Simulation summary

Compound  Symmetry  Case  experiment  Functional  Remark  Result
(101) SrCo$_{2}$Ge$_{2}$ surface  I4/mmm, #139  d$_{slab}$ = 3.7 Å  -  PBE  -  density of states within about 0.2 eV of the Fermi level 1.041 states/eV per atom
rhombohedral graphite (C)  R-3m, #166  two-dimensional crystal, 4-layer-thick film  C (bilayer graphene, P63/mmc): work function = 4.69 eV (few layers, 2 layers, 300 K, scanning Kelvin probe microscopy)  rVV10  doubtful  work function 4.3 eV
(100) Ga$_{2}$AlPAs$_{2}$ surface  I-4m2, #119  d$_{slab}$ = 4.0 Å  -  PBE  -  electron affinity 3.5 eV
(11-20) rhombohedral GeTe surface  -  d$_{slab}$ = 4.2 Å  GeTe (R3m): electron affinity = 4.2 eV (2e+20 carriers per cm³, from Al-Al2O3-GeTe junction, tunnelling)  PBE  -  electron affinity 3.8 eV
(111) L12 TiZn$_{3}$ surface  -  d$_{slab}$ = 17.8 Å  -  RPBE  doubtful: it includes the strain energy of another functional's geometry  surface energy 1.6 J/m2
(010) ordered Mg$_{0.25}$Cd$_{0.75}$O surface  Cm, #8  d$_{slab}$ = 8.9 Å  -  PBE  -  electron affinity 4.8 eV
diamond-cubic Ge  Fd-3m  neutral Ge interstitial, 32-atom cell, from the pure elements  -  SevenNet-0 (machine-learned potential)  -  formation energy 1.6 eV
ZrWCS  P-6m2  Br substituting for S (next to 6 Zr), 1 in 8  -  PBEsol  -  substitution energy 2.1 eV
pyrite-type PtSb$_{2}$  -  neutral Pt on the Sb site, 24-atom supercell  -  PBE  -  density of states within about 0.4 eV of the Fermi level 0.260 states/eV per atom
(11-20) Al$_{2}$O$_{3}$ surface  R-3, #148  d$_{slab}$ = 9.6 Å  -  HSE06@PBE  -  ionization energy 8.7 eV
SrCaZrRuO$_{6}$  I-4, #82  -  -  PBE  -  density of states within about 0.4 eV of the Fermi level 0.284 states/eV per atom; spin polarisation near the Fermi level -73.63 %; largest spin moment on one atom 1.414 μB
ZrV$_{2}$  I4$_{1}$/amd, #141  Hf substituting for Zr, -1.2% (001) epitaxial strain, dopant fraction 1/8  -  r2SCAN  doubtful: it includes the strain energy of another functional's geometry  substitution energy -0.1 eV
HfNi2GaAs  I4mm  (100) surface, 7.6 Å film  -  MACE-MPA-0 (machine-learned potential)  -  surface energy 1.1 J/m2
Na2CuO2  Immm  (010) surface, 4.5 Å film  -  RPBE  doubtful  work function 2.0 eV
ScVS2Se2  P3m1  N substituting for S (next to 3 V), 1 in 8  -  r2SCAN  -  density of states within about 0.4 eV of the Fermi level 0.400 states/eV per atom; spin polarisation near the Fermi level 11.11 %; net spin moment of the cell 3.057 μB; largest spin moment on one atom 0.761 μB
FeTi2S2Se2  C2/m  -  -  PBEsol  -  lowest optical phonon at the zone centre (negative if imaginary) 126.0 cm⁻¹
WSSe  -  neutral W monovacancy in a sheet, 36-atom supercell  -  r2SCAN  doubtful  ionization energy 5.2 eV
Cs3OCl  Pnma  -  a = 9.443, b = 4.452, c = 16.32 Å (diffraction, on the paper's own axes)  PBE  -  lattice constant a 9.856 Å; lattice constant b 4.495 Å; lattice constant c 16.63 Å; density 4.058 g/cm³; mean distance to the nearest neighbour 2.996 Å; shortest distance between two atoms 2.712 Å
RuSbS  P21/c  (001) surface, 5.7 Å film  -  LDA  doubtful: it includes the strain energy of another functional's geometry  surface energy 1.2 J/m2
HfNiGeSi  Pmn2$_{1}$, #31  -  -  PBEsol  -  volume 15 Å³/atom
PtS$_{2}$  P-3m1, #164  two-dimensional crystal, 3-layer-thick film  -  LDA  -  electron affinity 5.1 eV
Mg2SnZnO4  I4mm  (110) surface, 10.9 Å film  -  PBEsol  -  calculated smallest direct gap 1.718 eV
(001) beta-RuP$_{4}$ surface  P-1, #2  d$_{slab}$ = 4.7 Å  -  LDA  doubtful: it includes the strain energy of another functional's geometry  surface energy 1.8 J/m2
demicheleite-(Br) (BiSBr)  Pnma  -  formation enthalpy = -168 kJ/mol, or -0.581 eV per atom (give or take 0.02, at 298 K, from decomposition pressures)  PET-OMat-S+D3(BJ) (machine-learned potential)  -  formation energy -0.8 eV/atom
brookite (TiO$_{2}$)  -  (010)-oriented surface, d$_{slab}$ = 13.9 Å  TiO2 (anatase, I41/amd): ionisation energy = 7.3 eV (valence band maximum relative to vacuum)  HSEsol  -  ionization energy 8.9 eV
(11-20) CsRbSnF$_{6}$ surface  P3m1, #156  d$_{slab}$ = 12.4 Å  -  revPBE  doubtful: it includes the strain energy of another functional's geometry  surface energy 0.3 J/m2
TaNb2CN2  P3m1  Bi substituting for Nb (next to 6 N), 1 in 8  -  LAK  doubtful: it includes the strain energy of another functional's geometry  substitution energy 7.5 eV
(11-20) Cd$_{3}$S$_{2}$Te surface  P-3m1, #164  d$_{slab}$ = 6.0 Å  -  PBE  -  work function 4.9 eV
HfVSi4  Amm2  (010) surface, 7.1 Å film  -  SevenNet-l3i5 (machine-learned potential)  -  surface energy 2.0 J/m2
HfTa4Nb2C7  R3m  -  -  r2SCAN  -  density of states within about 0.4 eV of the Fermi level 0.289 states/eV per atom
In4GaSb5  R3m  -  -  PBE  doubtful  density of states within about 0.2 eV of the Fermi level 0.033 states/eV per atom
GeCrTe$_{3}$  R-3, #148  -  -  LDA  doubtful: it includes the strain energy of another functional's geometry  formation energy -0.1 eV/atom